Simulation summary

Task: estimate the PET-MAD-S 1.6 (machine-learned potential) result for wurtzite InSb [P63mc].
Answer: atomic volume 35.0 Å³ per atom
Experimentally, InSb (F-43m) has a volume of 33.98 Å³/atom (diffraction).

Task: estimate the DFT-PBE result for Ga2AlP3 [P3m1].
Answer: atomic volume 21.2 Å³ per atom

Q: What does DFT-PBEsol give for rutile HfO<sub>2</sub> (-0.8% biaxial strain in the (001) plane)?
A: The atomic volume is 12.2 Å³ per atom.
Experimentally, unstrained HfO2 (P21/c) has a volume of 11.53 Å³/atom (diffraction).

Task: estimate the DFT-PBEsol result for GeSi<sub>3</sub>O<sub>8</sub> [P3] (at 6 GPa).
Answer: atomic volume 14.3 Å³ per atom

Task: estimate the DFT-PBE result for WTiO<sub>4</sub> [Cmmm] (+1% biaxial strain in the (010) plane).
Answer: atomic volume 11.3 Å³ per atom

Task: estimate the DFT-PBEsol result for NbTiSi4 [C2/m] (-0.75% biaxial strain in the (001) plane).
Answer: atomic volume 14.3 Å³ per atom

Task: estimate the DFT-PBEsol result for WMoO<sub>6</sub> [P4cc].
Answer: atomic volume 13.5 Å³ per atom

Q: What does DFT (LDA) give for Cd<sub>8</sub>Se<sub>3</sub>Te<sub>5</sub> [Pm] (-3.6% uniaxial strain along [010])?
A: The atomic volume is 30.5 Å³ per atom.

Q: What does PBE+D3(BJ) give for ZrSnSe<sub>4</sub> [P2/m]?
A: The atomic volume is 25.2 Å³ per atom.

Task: estimate the PET-MAD-S 1.6 (machine-learned potential) result for CuAu-ordered InGaSb<sub>2</sub> (-3% biaxial strain in the (110) plane).
Answer: atomic volume 30.9 Å³ per atom

Q: What does DFT-PBE give for Co<sub>4</sub>GeSi<sub>3</sub> [R3] (+1% uniaxial strain along [11-20])?
A: The atomic volume is 11.4 Å³ per atom.

Q: What does PET-OMat-S (machine-learned potential) give for Ca<sub>2</sub>Cu [Pnma] (+1.2% uniaxial strain along [100])?
A: The atomic volume is 30.3 Å³ per atom.

Q: What does DFT-PBE give for TaRu<sub>2</sub>Ag [Fm-3m] (at 15 GPa)?
A: The atomic volume is 14.8 Å³ per atom.

Task: estimate the SevenNet-0 (machine-learned potential) result for C15 HfV<sub>2</sub>.
Answer: atomic volume 16.3 Å³ per atom
Experiment gives it a volume of 16.87 Å³/atom (diffraction).

Task: estimate the DFT-PBE result for CsTlF<sub>3</sub> [Fm-3m] (+1.6% biaxial strain in the (110) plane).
Answer: atomic volume 23.4 Å³ per atom

Task: estimate the DFT-PBE result for RuNiCu [I4mm].
Answer: atomic volume 12.5 Å³ per atom

Q: What does DFT (LDA) give for InGaAs<sub>2</sub> [P3m1]?
A: The atomic volume is 24.8 Å³ per atom.

Q: What does BLYP give for ZrTiAs<sub>2</sub> [P3m1] (P3m1 order with 32% unlike pairs)?
A: The atomic volume is 20.1 Å³ per atom.

Q: What does DFT-PBE give for B2 MgAu [Pm-3m]?
A: The atomic volume is 18.1 Å³ per atom.
In experiments on it, the volume is 17.31 Å³/atom (diffraction).

Task: estimate the PET-OMAD-S (machine-learned potential) result for Pb<sub>6</sub>Cd<sub>2</sub>S<sub>3</sub>Se<sub>5</sub> [Pm].
Answer: atomic volume 25.8 Å³ per atom

Q: What does DFT-PBE give for LaRu2Ge2 [I4/mmm]?
A: The atomic volume is 19.1 Å³ per atom.

Task: estimate the DFT-r2SCAN result for hexagonal ReB<sub>2</sub> [P6<sub>3</sub>/mmc].
Answer: atomic volume 9.1 Å³ per atom
Experimentally, it has a volume of 9.08 Å³/atom (diffraction).

Task: estimate the DFT-PBEsol result for Ni<sub>5</sub>Cu<sub>3</sub>In<sub>4</sub> [P3m1].
Answer: atomic volume 13.7 Å³ per atom

Q: What does PET-OMat-S (machine-learned potential) give for HfZr<sub>2</sub>Zn [Fm-3m]?
A: The atomic volume is 20.5 Å³ per atom.